Computed values

When Sc8Ni8P8H (Pm, #6) (spin-unpolarized) is calculated with r²SCAN, the volume is 13 Å³ per atom.
When GdThBi2 (R-3m, #166) is calculated with r²SCAN, the volume is 33 Å³ per atom.
We ran r2SCAN+U on DyCr(BO3)2 (R-3, #148) and found that its volume is 10 Å³ per atom.
When Tl3(CO3)F (P63/m, #176) is calculated with r²SCAN, the volume is 18 Å³ per atom. Experiment gives Tl3(CO3)F (P21/m) a volume of 18.27 Å³/atom (diffraction).
When B1 ThAs is calculated with r²SCAN, the volume is 27 Å³ per atom. Experimentally, it has a volume of 26.62 Å³/atom (diffraction).
We ran r²SCAN on Nb4AlC3 (P63/mmc) (no spin) and found that its volume is 13 Å³ per atom.
We ran r2SCAN+rVV10 on LaSbS3 (Pnma) and found that its volume is 23 Å³ per atom.
We ran r2SCAN+rVV10 on Y5SbTe4 (I4/mmm, #139) and found that its volume is 29 Å³ per atom.
We ran r²SCAN on Ag8ScAl7O16 (P1, #1) and found that its volume is 13 Å³ per atom.
When InSiO3 (P-31m) is calculated with HSE, the volume is 13 Å³ per atom.
We ran r2SCANh on HfZr5N5 (C2/m, #12) and found that its volume is 13 Å³ per atom.
When Ta5NbC4 (C2/m, #12) is calculated with GGA-PBEsol, the volume is 13 Å³ per atom.
When Hf3Se2 (P63/mmc) is calculated with r²SCAN, the volume is 20 Å³ per atom.
When Zn3BeSe4 (P-43m, #215) is calculated with HSE, the volume is 22 Å³ per atom.
When Ca3YPd4 (P4/mmm) is calculated with r²SCAN, the volume is 22 Å³ per atom.
When Sr2Ni9Ge (Cmmm) is calculated with r²SCAN, the volume is 14 Å³ per atom.